{"formula": "RuAgCu2 intermetallic", "case": "thin film exposing the (11-20) face, around 8 angstroms thick, outermost silver swapped out for rhodium", "xc": "hybrid DFT (HSE06)", "DOS near EF (about ±0.2 eV) [states/eV per atom]": 0.486}
{"formula": "ordered MoSe1.5Te0.5", "sg": "#10", "xc": "EV93", "calculated energy gap [eV]": 0.89, "lab value": "MoSe1.5Te0.5 (alloy, P63/mmc): optical gap = 1.42 eV (1 layer, photoluminescence peak)"}